DFT results

fcc Cs / DFT-r2SCAN / ΔH_f 0.00 eV per atom
ZrInAl (#141) / DFT-r2SCAN / ΔH_f -0.47 eV per atom
Na8VAs4 (#227) / DFT-r2SCAN / ΔH_f -0.58 eV per atom
Rb3Cl2F (#71) / r2SCAN+rVV10 / ΔH_f -2.44 eV per atom
Ni9Sb2As (P4/mmm) / DFT-r2SCAN / ΔH_f -0.09 eV per atom
Li3Pd3Zn2 (#160) / DFT-r2SCAN / ΔH_f -0.49 eV per atom
LaRhGeF (#129) / DFT-r2SCAN / ΔH_f -2.13 eV per atom
Na8Si7O18 (R-3m) / DFT-r2SCAN / ΔH_f -2.67 eV per atom
Y2VMoSi2C (#8) / DFT-r2SCAN / ΔH_f -0.70 eV per atom
tundrite Na2Ce2TiSiO6(CO3)2 / r2SCAN+U / ΔH_f -2.85 eV per atom
La2Nd2O4Se3 (#38) / DFT-r2SCAN / ΔH_f -3.08 eV per atom
LaMoO4Cl (P21/c) / DFT-r2SCAN / ΔH_f -2.78 eV per atom
Bi2SeS2 (#71) / r2SCAN+rVV10 / ΔH_f -0.37 eV per atom
CrSnO4 (P21/c) / r2SCAN+U / ΔH_f -1.95 eV per atom
Ce3Au6Sn5 (#59) / DFT-r2SCAN / ΔH_f -0.64 eV per atom
La2Sc3 (#166) / DFT-r2SCAN / ΔH_f 0.10 eV per atom
LiNiMnO4 (#74) / r2SCAN+U / ΔH_f -1.71 eV per atom
Sr2La2MgMnO8 (#123) / r2SCAN+U / ΔH_f -3.10 eV per atom
SrRhCu2 (R3m) / DFT-r2SCAN / ΔH_f -0.13 eV per atom
Cs4SnGe3Cl12 (#229) / r2SCAN+rVV10 / ΔH_f -1.61 eV per atom
CaRhTeO6 (#149) / DFT-r2SCAN / ΔH_f -1.61 eV per atom
Ag5Mn2Cl12 (C2/m) / r2SCAN+U / ΔH_f -0.88 eV per atom
Ca2RhIr3Ge4 (#115) / DFT-r2SCAN / ΔH_f -0.73 eV per atom
NbNi3Pd2 (Cmmm) / DFT-r2SCAN / ΔH_f -0.19 eV per atom
Mg6Rh5Pd (#65) / DFT-r2SCAN / ΔH_f -0.52 eV per atom
NiCu (R-3m) / DFT-r2SCAN / ΔH_f 0.03 eV per atom
C12H22N4 (#2) / r2SCAN+rVV10 / ΔH_f -0.12 eV per atom
Zr5BSb3 (#193) / DFT-r2SCAN / ΔH_f -0.89 eV per atom
CaSi2 (#212) / DFT-r2SCAN / ΔH_f -0.38 eV per atom [measured: CaSi2 (6-layer polytype, R-3m): formation enthalpy -113.4 kJ/mol (powder, 298 K, Knudsen effusion mass spectrometry and microbalance)]
ScHfFeNi (#99) / DFT-r2SCAN / ΔH_f -0.26 eV per atom
CuSb (#63) / DFT-r2SCAN / ΔH_f 0.07 eV per atom
SrNi5B2 (#71) / DFT-r2SCAN / ΔH_f -0.21 eV per atom